r2SCAN gives Heusler Ni2TiGa in Fm-3m a volume of 12 Å³/atom. As measured, it has a volume of 12.71 Å³/atom (diffraction).

HSEsol gives KPb2Cl5 in P21/c (remark: it relaxed far from the starting structure) a volume of 27 Å³/atom. Experimentally, it has a volume of 27.44 Å³/atom (diffraction).

PBEsol predicts that hexagonal La2O3 in P-3m1 has a volume of 16 Å³/atom. When La2O3 (Ia-3) is measured, the volume is 18.62 Å³/atom (diffraction).

revPBE gives GdRh2 in Fd-3m a volume of 18 Å³/atom.